Simulation summary

When Ga2SnO4 (Ama2) is calculated with HSE, the theoretical minimum direct energy gap is 4.25 eV, the theoretical energy gap including spin-orbit interaction is 4.14 eV, the crystallographic density Dx is 5.05 g cm⁻³ and the energy above the convex hull of competing phases is 51 meV atom⁻¹. When Li2HgSiO4 (I-42m) is calculated with HSE, the theoretical minimum direct energy gap is 3.79 eV. We ran HSE on BiScO4 (P2/c) and found that its theoretical minimum direct energy gap is 2.63 eV. We ran HSE on AgMgGaTe3 (Cc) and found that its theoretical minimum direct energy gap is 1.63 eV and its theoretical energy gap including spin-orbit interaction is 1.45 eV. When ScNbO4 (P21/c) is calculated with HSE, the theoretical minimum direct energy gap is 4.96 eV, the theoretical energy gap including spin-orbit interaction is 4.96 eV, the crystallographic density Dx is 4.79 g cm⁻³ and the energy above the convex hull of competing phases is 17 meV atom⁻¹. Experiment gives ScNbO4 (P2/c) an optical gap of 4.8 eV (from a fit with excitons, not a Tauc plot, at room temperature, by diffuse reflectance, on a powder). Experiment gives ScNbO4 (monoclinic wolframite-type, P2/c) a band gap of 4.8 eV (powder, UV-vis diffuse reflectance). We ran r2SCANh on Cd2Zn2Te3Se (C2) and found that its theoretical minimum direct energy gap is 1.83 eV, its crystallographic density Dx is 5.66 g cm⁻³ and its energy above the convex hull of competing phases is 27 meV atom⁻¹. We ran HSE on PbGe3Se4 (Pm) and found that its theoretical minimum direct energy gap is 1.41 eV. When La4Ti3O12 (R-3) is calculated with HSEsol, the theoretical minimum direct energy gap is 4.60 eV, the crystallographic density Dx is 6.55 g cm⁻³ and the energy above the convex hull of competing phases is 7 meV atom⁻¹. In the lab, La4Ti3O12 (R-3) shows a band gap of 3.95 eV (powder, diffuse reflectance onset). When CuZn2GaS4 (I-4) is calculated with HSE, the theoretical minimum direct energy gap is 2.46 eV, the crystallographic density Dx is 4.19 g cm⁻³ and the energy above the convex hull of competing phases is 5 meV atom⁻¹. We ran r2SCANh on NdAsTe (Pnma) (remark: 4f levels left out) and found that its theoretical minimum direct energy gap is 0.57 eV and its theoretical energy gap including spin-orbit interaction is 0.51 eV. We ran HSE on BaGa2Te2Se2 (Cccm) and found that its theoretical minimum direct energy gap is 1.91 eV and its theoretical energy gap including spin-orbit interaction is 1.68 eV. When RbLiS (P4/nmm) is calculated with HSE, the theoretical minimum direct energy gap is 4.03 eV and the theoretical energy gap including spin-orbit interaction is 3.91 eV. We ran HSE on InGeTe3 (P-31m) and found that its theoretical minimum direct energy gap is 1.30 eV and its theoretical energy gap including spin-orbit interaction is 0.77 eV. When TiO(SO4) (Pnma) is calculated with HSE, the theoretical minimum direct energy gap is 3.72 eV. When Gd11InAl20O48 (F222) is calculated with HSE, the theoretical minimum direct energy gap is 5.89 eV and the theoretical energy gap including spin-orbit interaction is 5.87 eV. When HoInS2 (R-3m) is calculated with HSE (remark: 4f levels left out), the theoretical minimum direct energy gap is 2.59 eV. We ran HSE on GaSb(BO3)2 (C2) and found that its theoretical minimum direct energy gap is 5.56 eV, its theoretical energy gap including spin-orbit interaction is 5.33 eV, its crystallographic density Dx is 3.70 g cm⁻³ and its energy above the convex hull of competing phases is -4 meV atom⁻¹. We ran HSE on RbInTe2 (I4/mcm) and found that its theoretical minimum direct energy gap is 2.17 eV. When monoclinic GeP is calculated with HSE, the theoretical minimum direct energy gap is 1.34 eV. Experimentally, it has a band gap of 0.9 eV. We ran HSE on Na2Sn2Ge2O7 (P-3) and found that its theoretical minimum direct energy gap is 3.79 eV and its theoretical energy gap including spin-orbit interaction is 2.74 eV. We ran HSE on ZnHfO3 (R-3) and found that its theoretical minimum direct energy gap is 5.99 eV and its theoretical energy gap including spin-orbit interaction is 5.74 eV. We ran HSE on BaTiTeO6 (P312) and found that its theoretical minimum direct energy gap is 4.16 eV and its theoretical energy gap including spin-orbit interaction is 4.15 eV. When Cd4TeSeS2 (I-4) is calculated with r2SCAN+rVV10, the theoretical minimum direct energy gap is 1.17 eV. When ordered Ga0.5Al0.5Sb (P-4m2) is calculated with HSE, the theoretical minimum direct energy gap is 1.22 eV, the theoretical energy gap including spin-orbit interaction is 0.83 eV, the crystallographic density Dx is 4.85 g cm⁻³ and the energy above the convex hull of competing phases is 4 meV atom⁻¹. When Ba3Fe2O6 (I4/mmm) is calculated with HSE, the theoretical minimum direct energy gap is 3.17 eV. We ran HSE on CaCuF4 (I4/mcm) and found that its theoretical minimum direct energy gap is 5.65 eV, its crystallographic density Dx is 3.91 g cm⁻³ and its energy above the convex hull of competing phases is -12 meV atom⁻¹. When Sr3Ga2O6 (I4/mmm) is calculated with HSE, the theoretical minimum direct energy gap is 3.62 eV and the theoretical energy gap including spin-orbit interaction is 2.90 eV. We ran HSE on ZnIn2SnO6 (R3) and found that its theoretical minimum direct energy gap is 3.07 eV, its theoretical energy gap including spin-orbit interaction is 3.04 eV, its crystallographic density Dx is 7.03 g cm⁻³ and its energy above the convex hull of competing phases is 45 meV atom⁻¹. We ran HSE on Ba2ZnSb2 (Ibam) and found that its theoretical minimum direct energy gap is 1.02 eV and its theoretical energy gap including spin-orbit interaction is 0.59 eV. When 4H-SiC is calculated with HSE, the theoretical minimum direct energy gap is 4.38 eV, the crystallographic density Dx is 3.24 g cm⁻³ and the energy above the convex hull of competing phases is -276 meV atom⁻¹. When it is measured, the density is 3.22 g/cm³ (4H, 298 K, from lattice parameters). When SiC (cubic, F-43m) is measured, the smallest direct gap is 6.0 eV (300 K). We ran HSE on CsAsTe2 (C2/c) and found that its theoretical minimum direct energy gap is 1.18 eV. We ran HSE on YInO3 (P63cm) and found that its theoretical minimum direct energy gap is 3.87 eV and its theoretical energy gap including spin-orbit interaction is 3.57 eV. Experiment gives YInO3 (P63cm) a band gap of 3.8 eV (powder, diffuse reflectance edge).